DFT results

At the HSE06+SOC level, Ge substituting for Sn in LiSnBr3 in R3c (1 in 8) shows a computed max. energy gap near EF of 3.815 eV and a computed energy gap between occupied and unoccupied states of 3.815 eV. At the HSE level, ordered PbS0.75Se0.25 in Pmmm shows a computed max. energy gap near EF of 0.727 eV and a computed energy gap between occupied and unoccupied states of 0.727 eV. At the HSE level, V_Zr[0] in Hg3ZrS2Cl6 in P21/c (48-atom cell) (remark: doubtful: the cell, or its vacuum, may be too small for this result) shows a computed max. energy gap near EF of 2.766 eV and a computed energy gap between occupied and unoccupied states of 0.567 eV. At the LAK level, a neutral Sn-on-Te antisite (next to 2 Ba and 4 Sn) in BaSn2Te3 in Pmc21 (24-atom cell) shows a computed max. energy gap near EF of 0.257 eV and a computed energy gap between occupied and unoccupied states of 0.000 eV. At the evGW0@r2SCAN level, V_Te[0] (site 2 of 5) in ordered Cd0.2Zn0.8Te in Cm (30-atom cell) shows a computed max. energy gap near EF of 2.662 eV and a computed energy gap between occupied and unoccupied states of 2.662 eV. According to HSE, Rh substituting for Si in chalcopyrite MgSiP2 in I-42d (1 in 10) has a computed max. energy gap near EF of 0.559 eV, a computed energy gap between occupied and unoccupied states of 0.330 eV, a total spin magnetic moment of the cell of 1 μB and a maximum spin magnetic moment on a single atom of 0.342 μB. In the lab, undoped MgSiP2 (chalcopyrite, I-42d) shows a band gap of 2.03 eV (298 K, pseudodirect, E perpendicular to c, photoconductivity). At the TASK level, Pb_Ga (site 3 of 4) in Ga4B3As7 in Cm (1 in 12) shows a computed max. energy gap near EF of 0.443 eV and a computed energy gap between occupied and unoccupied states of 0.000 eV. At the HSE level, Lu_Sc in scandium indium aluminum oxide (ScIn2AlO6) in C2/m (1 in 4) shows a computed max. energy gap near EF of 3.132 eV and a computed energy gap between occupied and unoccupied states of 3.132 eV. According to HSE, a neutral Co-on-Y antisite in YCoF5 in C2/c (28-atom cell) has a computed max. energy gap near EF of 2.636 eV, a computed energy gap between occupied and unoccupied states of 0.226 eV, a total spin magnetic moment of the cell of 16 μB and a maximum spin magnetic moment on a single atom of 3.054 μB. According to HSE, Na_Sn in α-PbO2-type tin(IV) oxide (1 in 8) has a computed max. energy gap near EF of 0.958 eV, a total spin magnetic moment of the cell of 3 μB and a maximum spin magnetic moment on a single atom of 0.815 μB. Experimentally, SnO2 (Pbcn) has a band gap of 3.74 eV (film, optical transmission). At the revM06 level, Cd_Nb (3-fold site) in barium niobium oxide (Ba5Nb4O15) in P-3m1 (1 in 4) (remark: doubtful: the moment doesn't fit the electron count, so bands are partly filled on this k-mesh) shows a computed max. energy gap near EF of 2.641 eV, a computed energy gap between occupied and unoccupied states of 0.000 eV, a total spin magnetic moment of the cell of 1.222 μB and a maximum spin magnetic moment on a single atom of 0.380 μB. Experimentally, undoped Ba5Nb4O15 (layered perovskite, P-3m1) has a band gap of 3.85 eV. According to DSH, V_O[0] (3-fold site) in sodium gold cobalt oxide (Na4AuCoO5) in Cmcm (44-atom cell) (remark: doubtful) has a computed max. energy gap near EF of 3.080 eV. At the SCAN+rVV10 level, Sn2SSe in R3m shows a computed max. energy gap near EF of 0.351 eV and a computed energy gap between occupied and unoccupied states of 0.351 eV. At the r2SCAN0 level, Cd substituting for Ca in CaMnF5 in C2/c (1 in 4) (remark: not the ground state; doubtful) shows a computed max. energy gap near EF of 4.117 eV. At the GGA-PBEsol level, Cl substituting for S (site 2 of 5) in Pb4Cd3S5Te2 in Cm (10% Cl) shows a computed max. energy gap near EF of 0.534 eV and a computed energy gap between occupied and unoccupied states of 0.000 eV. According to HSE, Sb_Se (site 1 of 4) in ordered Mg0.25Cd0.75Se in P3m1 (1 in 16) (remark: doubtful: a missing or small moment may come from starting with too little spin, or none) has a computed max. energy gap near EF of 1.072 eV, a total spin magnetic moment of the cell of 0.000 μB and a maximum spin magnetic moment on a single atom of 0.000 μB.